[HSE03] Cs2Pb2Cl3Br3 (Pmmm, no. 47): computed minimum direct energy gap = 2.072 eV; vs lab value: CsPbBr1.5Cl1.5 (alloy, Pnma): band gap 2.6 eV (diffuse reflectance)
[DFT-PBEsol] BaSrZrSnO6 (P4/mmm, no. 123): computed minimum direct energy gap = 2.249 eV
[HSE06@PBE] beta-bismuth(I) iodide, +1.5% [100] uniaxial strain: computed minimum direct energy gap = 1.267 eV; vs lab value: BiI (C2/m): band gap 0.14 eV (ARPES on cleaved)
[DFT-PBE] BaMg2Bi2 (P-3m1, no. 164), in the unit cell of BaMg2Sb2: computed minimum direct energy gap = 0.588 eV
[MS2] CdScS2Cl (P2/m, no. 10), in the unit cell of CdGaS2Cl: computed minimum direct energy gap = 1.502 eV
[HSE06@PBE] paraelectric LiNbO3 (R-3c), -1% biaxial strain in the (0001) plane: computed minimum direct energy gap = 4.577 eV; vs lab value: unstrained LiNbO3 (R3c): smallest direct gap 3.8 eV (single crystal, optical absorption)
[r2SCAN+D3(BJ)] BiSbTe3 (P3m1, no. 156), +1.5% [11-20] uniaxial strain: computed minimum direct energy gap = 0.357 eV
[r2SCAN+rVV10] vacancy-ordered double perovskite Rb2SnBr6 (Fm-3m): computed minimum direct energy gap = 1.628 eV
[AM05+SOC] NaCl-type strontium monotelluride: computed minimum direct energy gap = 2.244 eV; vs lab value: smallest direct gap 3.6 eV (optical spectroscopy)
[HSEsol] CdZnO2 (P3m1, no. 156): computed minimum direct energy gap = 1.374 eV
[WC] Al2TaNbO8 (P2, no. 3): computed minimum direct energy gap = 3.584 eV
[HSE06@PBE] Al2PAs (R3m, no. 160), under biaxial strain of -3% in the (0001) plane: computed minimum direct energy gap = 2.828 eV
[DFT-PBEsol] Cd2SnZnO4 (Amm2, no. 38), under 2 GPa pressure (remark: doubtful: the gap is so narrow that the bands may be crossed or inverted): computed minimum direct energy gap = 1.551 eV
[hybrid DFT (HSE06)] ScIn2GaO6 (R3), +2% uniaxial strain along [1-100]: computed minimum direct energy gap = 4.160 eV
[DFT (r2SCAN)] KLiNb2O6 (R3, no. 146), in the unit cell of LiAgNb2O6: computed minimum direct energy gap = 4.177 eV
[DFT-PBEsol] MgGeSb2 (Pna21), -1% biaxial strain in the (001) plane: computed minimum direct energy gap = 0.380 eV
[HSE06@PBE] lutetium(III) fluoride (LuF3) (P-3m1, no. 164), -2.4% [0001] uniaxial strain: computed minimum direct energy gap = 10.10 eV
[HSE06@PBE] SnSiO4 (C2, no. 5), +2.4% biaxial (010) strain at constant perpendicular cell length: computed minimum direct energy gap = 4.030 eV
[DFT (LDA)] arsenic(V) fluoride (AsF5) (I4/m, no. 87), under biaxial strain of +0.5% in the (001) plane: computed minimum direct energy gap = 4.135 eV
[DFT-PBEsol] kalsilite (KAlSiO4) (P63): computed minimum direct energy gap = 4.614 eV
[DFT-PBEsol] Pb2STe (C2/m, no. 12), uniaxial ε_[001] = +3%, ε_⊥ = 0: computed minimum direct energy gap = 0.539 eV
[DFT-PBEsol] GeSc2SeTe3 (Imm2, no. 44), under biaxial strain of -0.75% in the (100) plane (remark: doubtful: the gap is so narrow that the bands may be crossed or inverted): computed minimum direct energy gap = 0.065 eV
[DFT-PBEsol] BaFe2S4 (P6322, no. 182), -2% [11-20] uniaxial strain: computed minimum direct energy gap = 0.393 eV
[hybrid DFT (HSE06)] In6P5N (P31m, no. 157): computed minimum direct energy gap = 0.727 eV